Simulation summary

tetragonal BaF₂ in P4/nmm, tetragonal, -1% [110] uniaxial strain | PET-OMat-S (machine-learned potential) | average volume per atom 19.0 Å³ per atom; vs expt.: unstrained BaF2 (Fm-3m): volume 19.86 Å³/atom (diffraction)
BaLaFeTaO6 in I-4 | DFT (PBEsol) | average volume per atom 12.9 Å³ per atom
monoclinic GaHfZr₂N₄ in P2/m, monoclinic | DFT (r2SCAN) | average volume per atom 11.4 Å³ per atom
orthorhombic Mn₃Al₃SiGe₂ in Amm2, orthorhombic | MACE-MPA-0 (machine-learned potential) | average volume per atom 12.6 Å³ per atom
trigonal Cr₄FeAl₂O in P-3m1, trigonal | DFT (PBEsol) | average volume per atom 11.1 Å³ per atom
Fe4NiGa2 in R-3m, -0.75% biaxial strain in the (0001) plane | PET-OMat-S (machine-learned potential) | average volume per atom 11.9 Å³ per atom
rhombohedral Al₇N₅P₂ in R3m, rhombohedral | PET-OMat-S (machine-learned potential) | average volume per atom 13.0 Å³ per atom
ZrPdAuIn in F-43m, +2% biaxial strain in the (111) plane | MACE-MPA-0 (machine-learned potential) | average volume per atom 19.5 Å³ per atom
tetragonal HgVC₄N₄S₄ in I-4, tetragonal | MACE-MPA-0 (machine-learned potential) (remark: doubtful: it relaxed to a cell whose proportions differ from the given one's by over 8%) | average volume per atom 23.4 Å³ per atom
rhombohedral ordered Mg₀.₅Zn₀.₅La₂Ag in R-3m, rhombohedral | hybrid DFT (HSE06) | average volume per atom 28.9 Å³ per atom
rhombohedral GaAl₂B₂Sb₅ in R3m, rhombohedral, R3m ordering, 30% unlike pairs | PET-OMAD-S (machine-learned potential) | average volume per atom 24.2 Å³ per atom
monoclinic SO₃ in P2₁/c, monoclinic | PET-OMat-S+D3(BJ) (machine-learned potential) | average volume per atom 13.5 Å³ per atom; vs expt.: volume 13.78 Å³/atom (diffraction)
tetragonal Ga₂Al₂NAs₃ in P-4m2, tetragonal | SevenNet-l3i5 (machine-learned potential) | average volume per atom 20.1 Å³ per atom
tetragonal Ca₂Au₄GaGe₃ in P-4m2, tetragonal, at p = 2 GPa | PET-OMat-S (machine-learned potential) | average volume per atom 20.6 Å³ per atom
trigonal Ga₃In₄BN₈ in P3m1, trigonal | PET-OMat-S (machine-learned potential) | average volume per atom 13.2 Å³ per atom
monoclinic C₁₄H₁₄I₆Sn in Cc, monoclinic, at p = 3 GPa | DFT (PBEsol) | average volume per atom 13.3 Å³ per atom; vs expt.: C14H14I6Sn (Cc) at ambient pressure: volume 16.88 Å³/atom (300 K, diffraction)
rhombohedral Rb₄CdAs₂ in R-3m, rhombohedral | DFT (PBEsol) | average volume per atom 41.7 Å³ per atom
monoclinic ScTaCoSi₂ in C2/m, monoclinic, -1% isotropic strain within the (010) plane | DFT (PBEsol) | average volume per atom 14.3 Å³ per atom
orthorhombic KAsF₄ in Pmn2₁, orthorhombic | DFT (PBEsol) | average volume per atom 14.5 Å³ per atom
monoclinic LaAlPAs in Cm, monoclinic | SCAN+rVV10 | average volume per atom 25.9 Å³ per atom
monoclinic C₂₄H₁₆S₂ in P2₁/c, monoclinic, at p = 1 GPa | PET-MAD-S 1.6+D3(BJ) (machine-learned potential) | average volume per atom 9.0 Å³ per atom; vs expt.: C24H16S2 (P21/c) at ambient pressure: volume 10.14 Å³/atom (293 K, diffraction)
monoclinic C₄H₁₁NO₂ in P2₁/c, monoclinic, at p = 4.5 GPa | r²SCAN+D3(BJ) | average volume per atom 6.1 Å³ per atom; vs expt.: C4H11NO2 (P21/c) at ambient pressure: volume 7.95 Å³/atom (200 K, diffraction)
Se in R-3m, at 4 GPa | DFT (LDA) | average volume per atom 21.1 Å³ per atom; vs expt.: Se (P21/c) at ambient pressure: volume 30.28 Å³/atom (diffraction)
rhombohedral VSnO₂ in R-3m, rhombohedral | DFT (r2SCAN) | average volume per atom 13.5 Å³ per atom
2H-CuGaO₂ in P6₃/mmc, hexagonal | MACE-MPA-0 (machine-learned potential) | average volume per atom 11.5 Å³ per atom; vs expt.: CuGaO2 (R-3m): volume 11.32 Å³/atom (diffraction)
Si3N in Cmmm, at 1.5 GPa | optPBE-vdW | average volume per atom 27.8 Å³ per atom
trigonal Zn₂SnTe₃ in P-3m1, trigonal | hybrid DFT (HSE06) | average volume per atom 26.1 Å³ per atom
tetragonal La₂CuAu₃Sn₄ in P-4m2, tetragonal, -0.8% isotropic strain within the (110) plane | MACE-MPA-0 (machine-learned potential) | average volume per atom 24.2 Å³ per atom
cubic NbCoCu₄ in F-43m, cubic, +3% isotropic strain within the (001) plane | DFT (r2SCAN) | average volume per atom 12.7 Å³ per atom
beta-Mn₂V₂O₇, -2.4% isotropic strain within the (001) plane | DFT (r2SCAN) | average volume per atom 12.1 Å³ per atom; vs expt.: unstrained Mn2V2O7 (C2/m): volume 12.85 Å³/atom (diffraction)
tetragonal Fe₇Pt in I4/mmm, tetragonal | DFT (LDA) | average volume per atom 11.2 Å³ per atom
trigonal ordered Cd₀.₂₅Mg₀.₇₅S₀.₆₂₅Te₀.₃₇₅ in P3m1, trigonal, -1% isotropic strain within the (0001) plane | SevenNet-0 (machine-learned potential) | average volume per atom 27.4 Å³ per atom